crystal	symmetry	case	method	remark	calculated VBM–CBM gap [eV]	experiment
S<sub>2</sub>Se<sub>2</sub>SnV	P-3m1, #164	-	DFT-HSE06	doubtful	0.48	-
Hg3Mg5S7Se	P3m1	-2% biaxial strain in the (0001) plane	DFT-PBEsol	-	0.58	-
MgCdSeTe	R3m	+2% biaxial strain in the (10-10) plane	DFT-HSE06	-	1.59	-
Ti3Te4	R-3m	-	rVV10	-	0.00	-
C<sub>18</sub>H<sub>10</sub>Cl<sub>2</sub>O<sub>2</sub>S<sub>2</sub>	P-1, #2	under an applied pressure of 3 GPa	evGW0@r²SCAN	-	2.76	C18H10Cl2O2S2 (P-1) at ambient pressure: optical gap = 2.08 eV (295 K, optical spectroscopy)
Au<sub>5</sub>Sn	R32, #155	strained +3% in shear between [0001] and [1-100]	PBEsol+D3	-	0.00	unstrained Au5Sn (R32): band gap = 0 eV (a metal, no gap)
CaMn<sub>2</sub>NP	Cmcm, #63	-	WC	-	0.00	-
C7H8O2Te	P-1	-1.5% uniaxial strain along [010]	HSEsol	-	2.92	-
Na<sub>2</sub>O	Fd-3m, #227	biaxial ε<sub>∥</sub> = -1%, (111) plane	r²SCAN0	-	3.14	-
BaScTe2F	P4/mmm	-	HSEsol	-	0.87	-
Ag<sub>2</sub>CoGaSc<sub>4</sub>	R-3m, #166	in the unit cell of Sc<sub>4</sub>CoCu<sub>2</sub>Ga	DFT-HSE06	-	0.00	-
Cd3Hg2Zn3S8	P3m1	-1% uniaxial strain along [0001]	DFT-HSE06	-	1.65	-